A (001)-oriented surface of tetragonal K2MgH2F2 (I4/mmm, #139) (19.9 Å slab) was studied in PBE, where its conduction band minimum below the vacuum level equals 0.77 eV.
A 2D sheet of rhombohedral SnHgS2 (R3m, #160) (1-layer) was studied in rSCAN (remark: doubtful), where its work function Φ equals 6.01 eV.
Within PET-OMat-S (machine-learned potential), the (110) surface of TaW (Pm-3m) (6.9 Å film) is found to have a γ_surf of 2.82 J/m2.
A (001)-oriented surface of tetragonal gamma-LiAlO2 (9.4 Å slab) was studied in HSE06@PBE, where its ionisation energy equals 7.65 eV.
Within PET-OMat-S (machine-learned potential), Sr7Mg (P-6m2) is found to have a polycrystalline shear wave velocity of 1.339 km s⁻¹ and a Debye temperature ΘD from the average sound velocity of 121.3 K.
Within r2SCAN, C substituting for P in In6P3SbAs2 (P31m) (1 in 9) (remark: doubtful: it includes the strain energy of another functional's geometry) is found to have a substitutional energy of 3.32 eV.
A (100)-oriented surface of orthorhombic Ga3As2Sb (Imm2, #44) (6.2 Å slab) was studied in PBE0@PBE, where its conduction band minimum below the vacuum level equals 4.17 eV.
Within PBEsol, the (10-10) surface of silver subfluoride (Ag2F) (P-3m1) (10.2 Å film) is found to have a density of electronic states g(E) within roughly 0.2 eV on either side of the Fermi level of 0.104 states/eV per atom.
Within PET-OMAD-S (machine-learned potential), a (11-20)-oriented surface of rhombohedral Ti2NP (R-3m, #166) (6.4 Å slab) is found to have a γ_surf of 1.87 J/m2.
A (110)-oriented surface of chalcopyrite BeSiAs2 (7.5 Å slab) was studied in HSE06@PBE, where its calculated minimum direct energy gap equals 1.697 eV.
rhombohedral Li3CaMnN3 (R-3, #148) was studied in PBEsol, where its calculated widest band gap in the vicinity of the Fermi level equals 1.031 eV and its calculated energy of the lowest unoccupied state relative to the highest occupied state equals 0.855 eV. When Li3CaMnN3 (R-3) is measured, the band gap is 1.19 eV (powder, diffuse reflectance).
Al substituting for Ge in Ge3Hf3N8 (P-6) (1 in 6) was studied in PET-OMat-S (machine-learned potential), where its substitutional energy equals -1.38 eV.
A (100)-oriented surface of tetragonal ZrSiS (P4/nmm, #129) (3.5 Å slab) was studied in r2SCAN, where its γ_surf equals 1.09 J/m2.
orthorhombic Hg2Zn3SeTe4 (Imm2, #44) was studied in Stillinger-Weber (force field), where its Voigt–Reuss–Hill shear modulus equals 18.22 GPa and its Young's modulus E in the Hill approximation equals 48.72 GPa.
monoclinic In2AlPAs2 (Cm, #8) was studied in PET-MAD-S 1.6 (machine-learned potential), where its Voigt–Reuss–Hill shear modulus equals 31.69 GPa and its Young's modulus E in the Hill approximation equals 81.49 GPa.
A (100)-oriented surface of orthorhombic Mg2SnO4 (Pbam, #55) (7.8 Å slab) was studied in PBE, where its conduction band minimum below the vacuum level equals 4.81 eV.
A (0001)-oriented surface of hexagonal Na3Sb (P6_3/mmc, #194) (9.5 Å slab) was studied in PBE, where its ionisation energy equals 2.87 eV. Experiment gives Na3Sb (P63/mmc) an ionisation energy of 3.1 eV (film, effective photoemission threshold of photocathode).
cubic TaCo2Ag (Fm-3m, #225) was studied in PBE, where its calculated band gap equals 0.00 eV.
A (11-20)-oriented surface of trigonal In2GaAs2Sb (P3m1, #156) (6.5 Å slab) was studied in r2SCAN+D4, where its conduction band minimum below the vacuum level equals 4.53 eV.
In_Si in rhombohedral HfSiC2 (R3m, #160) (sublattice concentration 1/7) was studied in PBE, where its calculated widest band gap in the vicinity of the Fermi level equals 1.326 eV and its calculated energy of the lowest unoccupied state relative to the highest occupied state equals 0.000 eV.
Y2GaAlN4 (Cm) was studied in PBEsol, where its Y–neighbour distance averaged over the 4 closest atoms equals 2.190 Å.
tetragonal Li4SrPb3N4 (I-42m, #121) was studied in vdW-DF-C09 (remark: doubtful: the cell and its end members may not have kept one structure), where its formation energy referenced to the P42/mmc phases of LiSrN and LiPbN equals -6.862 meV per atom.
Within PBE, a neutral Br vacancy in a sheet of CdBr2 (36-atom cell) is found to have an ionisation energy of 4.69 eV.
A (11-20)-oriented surface of trigonal Ge3C (P3m1, #156) (3.6 Å slab) was studied in PBE, where its calculated band gap equals 0.40 eV.